Calculated properties

Crystal	Space group	Theory	Volume [A^3/atom]	experiment
SrRh2P2	I4/mmm, No. 139	DFT (r2SCAN)	18.5	-
K3AlP2	Ibam, No. 72	DFT (r2SCAN)	28.8	K3AlP2 (P-1): volume 29.67 Å³/atom (diffraction)
Ca2YMo3O8	R-3m	r2SCAN+U	14.1	-
LaSiP3	P2_1, No. 4	DFT (r2SCAN)	22.2	-
K4PbO4	P-1, No. 2	DFT (r2SCAN)	20.8	volume 20.79 Å³/atom (diffraction)
NiVOF5	P-1, No. 2	r2SCAN+U+rVV10	11.4	-
GdOF	P63/m	DFT (r2SCAN)	17.1	-
ZrNI	P-3m1, No. 164	r2SCAN+rVV10	22.0	-
Cr2Mo2N5	I4/mmm, No. 139	DFT (r2SCAN)	10.0	-
NdFeNi3B	P6/mmm, No. 191	DFT (r2SCAN)	13.0	-
Gd4N3Br3	C2/m, No. 12	r2SCAN+rVV10	21.8	-
KMoBr4	P2/c, No. 13	r2SCAN+rVV10	32.2	-